Computed values

| Compound | Space group | Case | Theory | Remark | Result | observed |
|---|---|---|---|---|---|---|
| cuprite (dicopper oxide) | - | ε_[111] = -1.5%, uniaxial | PET-OMat-S (machine-learned potential) | - | V/N 13.1 A^3/atom | unstrained Cu2O (Pn-3m): volume 12.96 Å³/atom (diffraction) |
| thallous chloride (TlCl) | Fm-3m | - | PBEsol | - | bulk modulus B 24 GPa | TlCl (Pm-3m): bulk modulus 23.5 GPa |
| Mn<sub>2</sub>FeCo | P4/mmm | - | SevenNet-l3i5 (machine-learned potential) | doubtful: it relaxed to a cell whose proportions differ from the given one's by over 8% | heat of formation 0.05 eV/atom | - |
| rock-salt BaS | Fm-3m | +2% uniaxial strain along [110] | PBEsol | - | crystallographic density D<sub>x</sub> 4.361 g/cm3; avg. NN distance r<sub>NN</sub> 3.169 Å; min. S–1NN distance 3.169 Å; maximum distance from S to its first-shell neighbors 3.191 Å; average lateral strain -0.593 % | unstrained BaS (cubic, Fm-3m): density 4.25 g/cm³ (298 K) |
| orthorhombic AgCuV2O6 | Cmcm, orthorhombic | - | PBE+U | - | V/N 10.5 A^3/atom | - |
| LaYRu4As4 | C2/m | - | MACE-MPA-0 (machine-learned potential) | - | wavenumber of the lowest-lying optical phonon at the Brillouin zone centre (negative if imaginary) 51.22 cm⁻¹ | - |
| LuInGa2O6 | R3 | +1.6% biaxial strain in the (0001) plane | SCAN | - | electron effective mass m* 0.27 m_e | - |
| Zn<sub>3</sub>Pt<sub>3</sub>Si<sub>2</sub> | Pmmm | 4 GPa | PBEsol | - | a-axis lattice constant 3.886 Å; b lattice parameter 3.965 Å; c lattice constant 7.090 Å; crystallographic density D<sub>x</sub> 12.73 g/cm3; avg. NN distance r<sub>NN</sub> 2.614 Å; min. Si–1NN distance 2.599 Å | - |